Calculated properties

Task: estimate the BEEF-vdW result for ordered Hf<sub>0.5</sub>Zr<sub>1.5</sub>Pd in P4mm.
Answer: heat of formation -0.48 eV atom⁻¹

Task: estimate the revTPSS result for PdTi<sub>2</sub>Te<sub>3</sub>Se<sub>3</sub> in R3 (at the lattice parameters of PdPt<sub>2</sub>Te<sub>3</sub>Se<sub>3</sub>).
Answer: electronic density of states near the Fermi level (within about 0.2 eV) 0.611 states/eV per atom

Task: estimate the PBEsol result for Co<sub>2</sub>MnGe in Fm-3m ((001) plane strained biaxially by -4.5%, remaining dimensions unchanged).
Answer: magnetic moment per atom 1.25 Bohr magnetons per atom
Experimentally, unstrained Co2MnGe (Fm-3m) has a saturation moment per atom of 1.27 μB (low temperature compared to Tc, SQUID magnetometry).

Task: estimate the mTASK result for Nb3V3C5N in P4/mmm.
Answer: electronic density of states near the Fermi level (within about 0.4 eV) 0.521 states/eV per atom

Q: What does rev-vdW-DF2 give for SiP in P6<sub>3</sub>mc?
A: The atomic volume is 18.2 Å³ per atom.
As measured, SiP (Cmc21) has a volume of 20.64 Å³/atom (293 K, diffraction).

Task: estimate the MACE-MPA-0 (machine-learned potential) result for PbV<sub>5</sub> in Cmmm (remark: without LO-TO splitting).
Answer: maximum zone-center phonon frequency (no LO-TO splitting) 242 cm⁻¹

Task: estimate the HSE06+D3 result for In2Te2BrI in Cm (remark: without LO-TO splitting).
Answer: maximum zone-center phonon frequency (no LO-TO splitting) 240 cm⁻¹

Task: estimate the PBEsol result for CuRu<sub>3</sub>Y<sub>2</sub> in R-3m.
Answer: room-temperature resistivity 58.5 μΩ-cm

Task: estimate the AM05 result for Zn<sub>4</sub>CuNi<sub>2</sub> in I4/mmm.
Answer: heat of formation -0.10 eV atom⁻¹

Task: estimate the r2SCAN result for ordered HgS<sub>0.25</sub>Se<sub>0.5</sub>Te<sub>0.25</sub> in R3m (at the lattice parameters of Cd<sub>4</sub>SSe<sub>2</sub>Te) (remark: without LO-TO splitting).
Answer: maximum zone-center phonon frequency (no LO-TO splitting) 253 cm⁻¹

Task: estimate the PET-OMAD-S (machine-learned potential) result for ZrTi<sub>2</sub>C in P6<sub>3</sub>/mmc.
Answer: min. optical phonon freq. at Γ (imag. as negative) 42.51 cm⁻¹

Q: What does PBEsol give for PtLaAg in P4/nmm (at the lattice parameters of MgLaPt)?
A: The calculated VBM–CBM gap is 0.00 eV.

Task: estimate the r2SCAN result for Cu<sub>2</sub>Pt in Cmcm.
Answer: electronic density of states near the Fermi level (within about 0.2 eV) 0.332 states/eV per atom

Q: What does PET-MAD-S 1.6 (machine-learned potential) give for Bi<sub>2</sub>In<sub>2</sub>PdAg in F222?
A: The min. optical phonon freq. at Γ (imag. as negative) is 43.95 cm⁻¹.

Task: estimate the PET-OMAD-S+D3(BJ) (machine-learned potential) result for TiAs<sub>2</sub>S<sub>6</sub> in R3 (under biaxial strain of -0.75% in the (0001) plane).
Answer: atomic volume 20.7 Å³ per atom

Task: estimate the HSE06 result for GaScAl3N5 in P1.
Answer: atomic volume 11.3 Å³ per atom

Task: estimate the PBEsol result for MgGe<sub>2</sub>Zn<sub>4</sub>O<sub>7</sub> in R3m.
Answer: m<sub>h</sub>* (harmonic average over directions) 2.807 m₀

Q: What does r2SCAN+D3(BJ) give for Bi2Te3 in R3m?
A: The atomic volume is 35.4 Å³ per atom.
When Bi2Te3 (R-3m) is measured, the volume is 33.95 Å³/atom (diffraction).

Task: estimate the HSE06 result for Cd<sub>7</sub>S<sub>2</sub>Se<sub>3</sub>Te<sub>2</sub> in R3m.
Answer: calculated VBM–CBM gap 0.80 eV

Task: estimate the rVV10 result for ordered WS<sub>0.5</sub>TeSe<sub>0.5</sub> in Cm (remark: doubtful: it relaxed to a cell whose proportions differ from the given one's by over 8%).
Answer: heat of formation -0.28 eV atom⁻¹

Q: What does PBEsol give for Fe<sub>5</sub>SiAs in P4/mmm (under biaxial strain of -3% in the (001) plane)?
A: The atomic volume is 11.9 Å³ per atom.

Q: What does r2SCAN give for ordered Hg<sub>0.25</sub>Zn<sub>0.75</sub>Se<sub>0.75</sub>Te<sub>0.25</sub> in P3m1 (remark: without LO-TO splitting)?
A: The maximum zone-center phonon frequency (no LO-TO splitting) is 223 cm⁻¹.

Task: estimate the r2SCAN result for Ni<sub>2</sub>CoCr in P4/mmm.
Answer: magnetic moment per atom 0.97 Bohr magnetons per atom

Task: estimate the PET-OMat-S (machine-learned potential) result for BaPdCuGa in R3m.
Answer: heat of formation -0.45 eV atom⁻¹

Task: estimate the HSE06 result for scheelite-type ZrGeO<sub>4</sub> (under biaxial strain of +0.8% in the (100) plane).
Answer: calculated minimum direct energy gap 5.949 eV, total energy per atom referenced to zero strain 1.579 meV atom⁻¹ and average in-plane normal stress (+ tensile, − compressive) 3.000 GPa

Q: What does r2SCAN give for PbSnSr<sub>2</sub>O<sub>6</sub> in Cm (remark: doubtful)?
A: The m<sub>h</sub>* (harmonic average over directions) is 1.791 m₀.

Q: What does r2SCAN+SOC give for Ga<sub>3</sub>PNSb in Cm (remark: doubtful: it includes the strain energy of another functional's geometry)?
A: The Ga<sub>3</sub>P<sub>2</sub>Sb–Ga<sub>3</sub>N<sub>2</sub>Sb mixing energy (Cm endmembers as reference) is 161.9 meV atom⁻¹.

Q: What does PBEsol give for ordered AlSi<sub>0.75</sub>Ge<sub>0.25</sub>P in Cm?
A: The B<sub>0</sub> is 85 GPa.

Q: What does GLLB-SC give for ordered BaZr<sub>0.5</sub>Ti<sub>0.5</sub>O<sub>3</sub> in Fm-3m (+1.5% axial strain along [111] at fixed cross-section)?
A: The calculated minimum direct energy gap is 4.585 eV.

Q: What does r2SCAN give for YLaSiSe in R3m?
A: The ρ is 5.073 g/cm³, the ⟨d<sub>NN</sub>⟩ is 2.960 Å, the unit-cell parameter a is 4.248 Å, the length of lattice vector c is 21.04 Å and the ⟨d<sub>NN</sub>⟩ (Si site, 6-fold coordination) is 2.961 Å.

Task: estimate the rVV10 result for FeCrSe<sub>2</sub> in P-4m2 (remark: not the ground state).
Answer: magnetic moment per atom 0.66 Bohr magnetons per atom

Task: estimate the AM05 result for AlTlS<sub>2</sub> in I4/mcm.
Answer: atomic volume 24.7 Å³ per atom